formula & symmetry & case & functional & computed band gap [eV] & measured \\
\hline
θ-Al2O3 & C2/m & +1% biaxial strain in the (001) plane & GLLB-SC & 7.9 & unstrained Al2O3 (θ, C2/m): band gap 7.4 eV \\
cubic perovskite PbHfO3 & - & under 5 GPa pressure & HSEsol & 3.5 & PbHfO3 (perovskite, Pbam) at ambient pressure: band gap 3.4 eV (optical measurement) \\